Calculated properties

1. zinc monosulfide (ZnS) (P6₃mc), P = 5 GPa: PBEsol V/N 18.2 Å^3/atom; vs experimental value: ZnS (4-layer polytype, P63mc) at ambient pressure: volume 19.81 Å³/atom (diffraction)
2. K2RuBr6 (Fm-3m): PBEsol density of states N(E) averaged over approximately E_F ± 0.2 eV 0.555 states/eV per atom, DOS spin polarization near E_F -98.95 %, isotropic shear modulus μ (Hill approximation) 6.58 GPa, Young's modulus E in the Hill approximation 17.38 GPa, C11 21.58 GPa, C12 13.52 GPa